DFT results

r²SCAN run on Ir3Te2Se4 [Cm] finished: volume per atom = 21 A^3/atom
PBE+D3 run on (100)-oriented monoclinic AlBP₂ surface [C2/m], 17.6 Å thick film finished: work function Φ = 5.5 eV
r²SCAN run on hexagonal Nb₄VTaN₆ [P6̄2m] finished: density of states within about 0.4 eV of the Fermi energy = 0.102 states/eV per atom, E_mix (ref. TaNb₂N₃ and VNb₂N₃, both P6̄2m) = -2.012 meV per atom
SCAN run on Ca2SbBr [P-6m2], (11-20) surface, 7.9 Å film finished: valence band maximum below the vacuum level = 4.0 eV
LDA run on monoclinic Ru₅Nb₂Ti₃ [P2/m] finished: density of states within about 0.4 eV of the Fermi energy = 0.842 states/eV per atom
PBE+D3 run on tetragonal SnBaO₂ [P4mm] finished: calculated largest Eg near the Fermi energy = 0.865 eV, calculated E_gap (HOMO-LUMO) = 0.865 eV
GGA-PBEsol run on rhombohedral Al₂InScO₆ [R3] finished: electron effective mass m* = 0.41 m_0
GGA-PBE run on B2 AuY [Pm3̄m] finished: lattice parameter a = 3.603 angstrom, ρ = 10.15 g/cm³, average nearest-neighbour interatomic distance = 3.121 angstrom, shortest interatomic contact = 3.121 angstrom [expt.: a = 3.559 Å (CsCl type, 298 K)]
PBEsol+D3(BJ)-ATM run on zinc blende ZnTe finished: volume per atom = 27 A^3/atom [expt.: volume = 28.22 Å³/atom (diffraction)]
PET-OMat-S (machine-learned potential) run on rhombohedral In₅P₃As₂ [R3m] finished: B0 = 53 GPa
TPSS run on Ca2CrMoO8 [I-4m2] (remark: doubtful) finished: directionally averaged hole effective mass (harmonic mean) = 8.065 m_0, E_mix (ref. CaCrO₄ and CaMoO₄, both I41/amd) = -0.243 meV per atom
GGA-PBEsol run on Rh [Fm-3m] finished: density of states within about 0.4 eV of the Fermi energy = 1.339 states/eV per atom
r2SCAN+SOC run on (101̄0)-oriented hexagonal AlRhTh surface [P6̄2m], 12.3 Å thick film finished: density of states within about 0.2 eV of the Fermi energy = 0.655 states/eV per atom
rev-vdW-DF2 run on (010)-oriented monoclinic ScInN₂ surface [Cm], 8.9 Å thick film finished: valence band maximum below the vacuum level = 4.7 eV
PBE+D3 run on (110)-oriented tetragonal ZnMgO₂ surface [P4/mmm], 8.5 Å thick film finished: electron affinity = 3.3 eV
HSE06@PBE run on tetragonal HfO₂ (hafnium oxide) [P4₂/nmc], (100) face, 7.1 Å thick film finished: calculated lowest direct band-gap energy E_dir = 5.492 eV [expt.: bulk HfO2 (phase not stated): smallest direct gap = 5.9 eV]
GGA-PBE run on Nb2AlC MAX phase [P63/mmc], neutral Nb interstitial, 32-atom cell, from the pure elements finished: E_form = 3.1 eV
HSE06@PBE run on trigonal CaSbAsO₆ [P312], neutral calcium self-interstitial, 27 atoms/cell finished: calculated E_gap (HOMO-LUMO) = 2.608 eV
HSE06@PBE run on monoclinic HfZrO₄ (HZO) [P2₁], (001) face, 5.3 Å thick film finished: calculated band gap Eg = 3.7 eV
GGA-PBE run on (001)-oriented orthorhombic NbTi₂CN₂ surface [Immm], 18.3 Å thick film finished: density of states within about 0.2 eV of the Fermi energy = 0.428 states/eV per atom
LAK run on rhombohedral PtMg₂Li [R3̄m], +2% biaxial strain in the (111) plane finished: density of states within about 0.4 eV of the Fermi energy = 0.331 states/eV per atom
PET-MAD-S 1.6 (machine-learned potential) run on TiV2MoSi8 [Pmm2] finished: Hill shear modulus = 78.34 GPa, polycrystalline Young's modulus (Hill) = 200.4 GPa, max. Γ phonon freq. (computed cell) = 474.7 cm⁻¹
rSCAN run on GeSnI₄, isolated sheet finished: valence band maximum below the vacuum level = 6.1 eV
MACE-MPA-0 (machine-learned potential) run on β-Sn [I41/amd], (110) surface, 4.1 Å film finished: surface energy γ = 0.4 J m⁻² [expt.: Sn (I41/amd): mean surface energy = 0.685 J/m² (in Sn vapour, wire stretching)]
GGA-PBEsol run on NbIrSi [Pnma] finished: lattice parameter a = 6.393 angstrom, lattice parameter b = 3.781 angstrom, lattice constant c = 7.262 angstrom, ρ = 11.85 g/cm³, average nearest-neighbour interatomic distance = 2.485 angstrom, shortest interatomic contact = 2.394 angstrom [expt.: a = 6.413, b = 3.795, c = 7.277 Å (diffraction, on the paper's own axes)]
r²SCAN run on tetragonal NbP (niobium phosphide) [I4₁md], neutral niobium-site vacancy, 36-atom host supercell, P-rich regime (remark: doubtful) finished: E_form = 2.5 eV
LDA run on trigonal TiPI [P3m1], isolated sheet, 1-layer slab finished: formation energy per atom = -0.7 eV per atom
GGA-PBE run on tetragonal ZnHg₄Te₅ [I4̄m2] finished: lowest optical-branch frequency at the BZ center (negative for an imaginary mode) = 19.21 cm⁻¹
GGA-PBEsol run on rhombohedral SnMg₂GeO₆ [R3], indium replacing tin, 1/4 substitution finished: net spin magnetic moment per cell = 1 μB, largest local spin magnetic moment μ_spin = 0.180 μB
PBE+D3(BJ) run on Rb3KH2F2 [I4/mmm], neutral Rb vacancy (next to 4 F and 2 H), 32-atom cell (remark: doubtful: the moment doesn't fit the electron count, so bands are partly filled on this k-mesh) finished: net spin magnetic moment per cell = 0.750 μB, largest local spin magnetic moment μ_spin = 0.064 μB
PBE0@PBE run on α-quartz BeF2 [P3121], (0001) surface, 12.2 Å film finished: calculated band gap Eg = 10.2 eV
MACE-MPA-0 (machine-learned potential) run on LaFeSi [P4/nmm] finished: volume per atom = 20 A^3/atom